DFT results

Calculations on the point defect Hf(Ti) (site 2 of 3) in Ti₄Pt₃ [R3̄, #148] (1 in 16) with optB88-vdW yield a density of states within about 0.4 eV of the Fermi level of 1.101 states/eV per atom.
With HSE, we obtain for the point defect Cd(Mg) (site 7 of 7) in Mg₁₄ZrAl [Amm2, #38] (7.14% Cd) a density of states within about 0.4 eV of the Fermi level of 0.388 states/eV per atom.
With r²SCAN, we obtain for the point defect Ge(Sn) in Cu₂Sn [P4/nmm, #129] (1 in 8) a density of states within about 0.4 eV of the Fermi level of 0.306 states/eV per atom.
With r2SCAN+SOC, we obtain for the point defect Sr(Ba) (site 2 of 2) in Ba₃ScZr₂O₉ [P3̄m1, #164] (1 in 6) a density of states within about 0.4 eV of the Fermi level of 0.621 states/eV per atom.
With SCAN, we obtain for SnGe₃ [C2, #5] a density of states within about 0.4 eV of the Fermi level of 0.048 states/eV per atom.
Calculations on LaPtGa3 [Fmm2] with GGA-PBEsol yield a density of states within about 0.4 eV of the Fermi level of 0.460 states/eV per atom.
Calculations on D03 Fe₃Si with r²SCAN yield a density of states within about 0.4 eV of the Fermi level of 0.734 states/eV per atom, a spin polarisation near the Fermi level of -42.21 % and a largest spin moment on one atom of 2.658 μB. Experiment gives Fe3Si (Fm-3m) an ordered moment of 2.2 μB (for Fe).
Calculations on a neutral Ni vacancy in W3Ni2N [P4132] (24-atom cell) with r²SCAN yield a density of states within about 0.4 eV of the Fermi level of 0.564 states/eV per atom.
Calculations on Hf₄RhCu [P4/mmm, #123] with r2SCAN+SOC yield a density of states within about 0.4 eV of the Fermi level of 0.650 states/eV per atom.
Calculations on the point defect Fe(Cr) in CrTi₂MoN₄ [P3m1, #156] (1 in 4) with HSE yield a density of states within about 0.4 eV of the Fermi level of 0.250 states/eV per atom, a spin polarisation near the Fermi level of -0.40 %, a net spin moment of the cell of 9.194 μB and a largest spin moment on one atom of 3.521 μB.
With r²SCAN, we obtain for Si substituting for C in Ti4Sn2CP [P-3m1] (1 in 4) a density of states within about 0.4 eV of the Fermi level of 0.619 states/eV per atom.
With LDA, we obtain for ZrWMo₂S₈ [P3m1, #156] a density of states within about 0.4 eV of the Fermi level of 0.151 states/eV per atom.